DFT results

Calculations on ballistically displaced In in AlAs subjected to +2.4% strain with PBEsol Born-Oppenheimer dynamics yield a minimum kinetic energy an atom needs to be displaced from its lattice site of 7.73 eV.

Calculations on Be₃Ga₇AlI₁₆ (space group P1) with r²SCAN+rVV10, averaged at 300 K yield an average effective mass of holes of 1.76 m₀.

With our DFT code (PBE), we obtain for the +0.5%-strained heterostructure on GaN with the barrier sequence (AlN)_10(GaN)_2, a top contact of NbC and In incorporated in channel plane 5 (remark: planes in order from the GaN) a sheet carrier density ns of 15.7 10¹²/cm², an average barrier height of 2.01 eV, a min. buckling of a nitride atomic layer of 0.57 angstrom, a two-dimensional electron gas (2DEG) depth of 9.97 angstrom and a subband splitting energy of 0.870 eV.

With r2SCAN meta-GGA, we obtain for Ba₂HgO₂Cl₂ (space group Cmce) a cell volume per atom of 24 Å^3/atom.

Calculations on YAl₃C₃ (space group R3m) with r2SCAN meta-GGA yield a density ρ of 3.88 g/cc and a cohesive energy of the solid of 5.80 eV atom⁻¹.

With our DFT code (PBE), we obtain for Cu(111), 400 °C, 100 Pa a minimum exchange energy with the second layer of 0.00 eV, an O + H activation energy Ea of 1.13 eV and a log10 t_clean (t_clean in seconds) of -2.26.

With r2SCAN meta-GGA, we obtain for CaYPt₂ (space group Fm3̄m) a formation enthalpy of -1.1 eV atom⁻¹.

Calculations on chalcopyrite CuAlS2 (space group I-42d) with HSE06 hybrid DFT yield a net magnetization of 0.0 μ_B/atom.

Experimentally, PON (alloy, I-42d) has a formation enthalpy of -371.7 kJ/mol (298 K, high-temperature solution calorimetry in sodium molybdate melt). Calculations on PON (space group P32) with r2SCAN meta-GGA yield a formation enthalpy of -1.3 eV atom⁻¹.

With GGA-PBE, we obtain for SrCaPt (space group F-43m) a net magnetization of 0.0 μ_B/atom.

Calculations on PbHfF8 (space group I-4m2) with HSE06 hybrid DFT yield a calculated smallest direct gap of 4.47 eV.

Calculations on 4H-SiC, doped with 10^19.5 cm⁻³ Al, grown at 1725 °C with anion share 0.9 and 10^−1 bar of hydrogen with VASP (PBEsol with hybrid band edges) (remark: hydrogen from H2 or its compound with the anion, whichever gives it the lower chemical potential) yield a log10 p (cm^-3) of 17.05, an acceptor level measured from the valence-band edge of 0.354 eV, a log₁₀ of the solute saturation concentration in cm⁻³ of 19.67 and a supersaturation expressed as a chemical potential difference of -0.110 eV.

Calculations on SrIr₂Ge₂ (space group I4/mmm) with r2SCAN meta-GGA yield a formation enthalpy of -0.7 eV atom⁻¹.

Calculations on TiAl3-type Pd3In (space group I4/mmm) with r²SCAN+rVV10 yield a cell volume per atom of 16 Å^3/atom.

With r²SCAN+U, scaled to measurement, we obtain for Ca(H₂PO₂)₂ (space group C2/c) a r2SCAN+U-derived photon energy of Mn(II) emission of 2.09 eV.

With r²SCAN+rVV10, we obtain for SmAuSb₂ (space group P4/nmm) a density ρ of 9.98 g/cc, an energy above the convex hull of competing phases of 43 meV per atom and a DOS at EF of 0.27 per eV per atom.

With RPBE, we obtain for the (100) surface plane of CoRh₃Ir₂P₃ (space group Pmmm) a N adsorption energy (RPBE) of -0.38 eV, an O adsorption energy (RPBE) of -0.10 eV and a nitrogen adsorption energy minus oxygen adsorption energy calculated with the RPBE functional of -0.28 eV.

With r2SCAN meta-GGA, we obtain for the (10-14) surface of BaPt3 (space group R-3m) an electron work function of 3.0 eV.

With GGA-PBE, we obtain for LaCu (space group Pm3̄m) a density ρ of 6.84 g/cc, an energy above the convex hull of competing phases of 50 meV per atom, a cohesive energy of the solid of 4.01 eV atom⁻¹ and a DOS at EF of 0.93 per eV per atom.

With HSE06 hybrid DFT, we obtain for Na₂Ca₃S₄ (space group R3̄m) a calculated bandgap of 3.9 eV.

Measurements on LaO (Fm-3m) find a band gap of 0 eV (NaCl type, metallic, no gap). With r2SCAN meta-GGA, we obtain for rock-salt LaO (space group Fm-3m) a calculated bandgap of 0.0 eV.

With an independent-particle absorption spectrum (r²SCAN, shifted to HSE06's gap), we obtain for Ruddlesden-Popper SrLa₂Al₂O₇ (space group I4/mmm) (gap: HSE06, wavelength: 589, thickness: 500) an Abbe number Vd of 48.7.

With r2SCAN meta-GGA, we obtain for CeNiGa2 (space group Cmcm) a net magnetization of 0.0 μ_B/atom.

Calculations on Cu₂O containing 10^18 Na atoms/cm³, grown at 1000 °C and anion richness 1 (0 = anion-poor, 1 = anion-rich) with VASP (PBEsol) yield an acceptor level measured from the valence-band edge of 0.145 eV.

Calculations on PbThF8 (space group P-1) with HSE06 hybrid DFT yield a calculated bandgap of 4.9 eV.

With GGA-PBE, we obtain for the (100) surface of gamma-TiAl (space group P4/mmm) an electron work function of 4.3 eV.

With r2SCAN meta-GGA, we obtain for the (111) surface of double perovskite Ba2YSbO6 (space group Fm-3m) a surface energy γ of 1.7 J m-2.

With our DFT code (r²SCAN), we obtain for Na-doped (10^17.8 cm⁻³) SnS alloyed with 10% SnSe and grown at 400 °C with an anion share of 0.85 (remark: an upper limit) a base-10 logarithm of the compensating charge per cubic centimeter of 12.

With r2SCAN meta-GGA, we obtain for Rh₃In₂Ge₅ (space group I4/mmm) a density ρ of 8.55 g/cc, an energy above the convex hull of competing phases of -3 meV per atom, a cohesive energy of the solid of 4.42 eV atom⁻¹ and a DOS at EF of 0.25 per eV per atom.

Calculations on Na5C2H3Cl5 (space group P2/m) with r²SCAN+rVV10 yield a STH binding energy of 0.57 eV and a depth of the in-gap state of the self-trapped hole of 1.34 eV.

With r2SCAN meta-GGA, we obtain for the (100) surface plane of α-Dy₂S₃ (remark: 4f levels left out) an ionisation energy of 5.7 eV.

With GGA-PBE, we obtain for the (100) surface of CdO (space group Fm-3m) an electron work function of 4.8 eV.